DFT results

PBEsol run on PtCoNi₂Ge₂Si₂ (space group Pm), biaxially strained by -1% in the (010) plane finished: cell length a = 5.228 Å, b lattice parameter = 3.462 Å, c-axis lattice parameter = 5.759 Å, calculated density = 9.127 g/cc, average distance from each atom to its closest neighbor = 2.307 Å, minimum distance from Ni to its nearest neighbors = 2.268 Å
PBEsol run on NbWSi₄ (space group Amm2), biaxially strained by +1.2% in the (010) plane finished: electronic DOS in a window of about ±0.2 eV centered on the Fermi energy = 0.590 states/eV per atom, mean in-plane normal stress in the tension-positive convention = 3.506 GPa
HSE06@PBE run on SnSi3C4 (space group P3m1), +0.75% biaxial strain in the (0001) plane finished: theoretical minimum vertical band gap = 3.623 eV
GFN1-xTB (tight binding) run on SnSi₇ (space group P4̄3m) finished: atomic volume = 23.0 Å3/atom
MACE-MPA-0 (machine-learned potential) run on Ga₃AlN₂As₂ (space group Cmm2), biaxially strained by -2% in the (001) plane (remark: doubtful: it relaxed to a cell whose proportions differ from the given one's by over 8%) finished: atomic volume = 16.3 Å3/atom
LAK run on PdCoNi₂ (space group F4̄3m) finished: electronic DOS in a window of about ±0.2 eV centered on the Fermi energy = 0.809 states/eV per atom, average Fermi velocity = 3.692 10⁵ m/s, spin polarisation in the vicinity of the Fermi level = -72.93 %, highest spin moment of any atom = 2.197 μ_B
PBEsol run on NaLaZr₂O₆ (space group Imm2), biaxially strained by +2.4% in the (001) plane finished: atomic volume = 13.7 Å3/atom
rSCAN run on ScCu4Al8 (space group I4/mmm) finished: electronic DOS in a window of about ±0.4 eV centered on the Fermi energy = 0.257 states/eV per atom
HSEsol run on thiospinel CuV₂S₄, at 6 gigapascals finished: highest spin moment of any atom = 1.529 μ_B
PET-MAD-S 1.6 (machine-learned potential) run on NaLiGa2Te4 (space group P-42c) finished: atomic volume = 31.9 Å3/atom
PBE+D3(BJ) run on Al₈Te₂Se₅S (space group Pm), +1.5% [100] uniaxial strain finished: average electron effective mass = 0.45 m_e
PBE+U run on La₄Os₄Fe₂O₁₉ (space group I222) finished: net magnetic moment μ = 0.29 μB/atom
vdW-DF-C09 run on Hf₂ZrSnO₈ (space group P1), ε = +2.4% along [001], all other strain components zero finished: strain energy = 6.325 meV per atom, tension-positive uniaxial stress = 6.992 GPa
PBE+D3(BJ) run on TiSeTe (space group P3̄m1), +2% biaxial (0001) strain at constant perpendicular cell length finished: theoretical band-gap energy = 0.00 eV
PET-OMAD-S (machine-learned potential) run on TiSi₃O₈ (space group Cmmm) finished: atomic volume = 8.5 Å3/atom
PBE run on Sc₂TiBiO₆ (space group R3) finished: net magnetic moment μ = 0.08 μB/atom
PBEsol run on Nb₃TaC₃Si (space group P3m1) finished: electronic DOS in a window of about ±0.4 eV centered on the Fermi energy = 0.434 states/eV per atom
PBE run on MoMnN (space group F222) finished: electronic DOS in a window of about ±0.4 eV centered on the Fermi energy = 0.627 states/eV per atom, spin polarisation in the vicinity of the Fermi level = 18.75 %, highest spin moment of any atom = 2.489 μ_B
PET-OMat-S (machine-learned potential) run on Nb₂TiTaO₈ (space group Pmmm) finished: modulus of rigidity (Hill average) = 103.0 GPa, Young's modulus (Voigt–Reuss–Hill average) = 265.5 GPa
GLLB-SC run on In₆Se₅S, atomically thin sheet finished: average electron effective mass = 0.22 m_e
PET-OMat-S (machine-learned potential) run on FePO₄-II, biaxially strained by +1% in the (001) plane finished: atomic volume = 11.4 Å3/atom [experiment: unstrained FePO4 (P3121): volume = 13.94 Å³/atom (diffraction)]
PBE run on CoAl₂B₆ (space group R3̄m) finished: calculated density = 3.955 g/cc, average distance from each atom to its closest neighbor = 1.929 Å, cell length a = 5.178 Å, c-axis lattice parameter = 9.643 Å, ⟨d⟩ from the Co site to its 12 NNs = 2.357 Å
PBEsol run on TaNbN2 (space group P-6) finished: E_form = -1.37 eV atom⁻¹
MACE-MPA-0 (machine-learned potential) run on CdZnGa₄O₈ (space group F4̄3m) finished: modulus of rigidity (Hill average) = 60.18 GPa, Young's modulus (Voigt–Reuss–Hill average) = 160.2 GPa, second-order elastic constant C11 = 203.8 GPa, second-order elastic constant C12 = 135.1 GPa, second-order elastic constant C44 = 87.60 GPa, Poisson's ratio from the Hill-averaged bulk and shear moduli = 0.331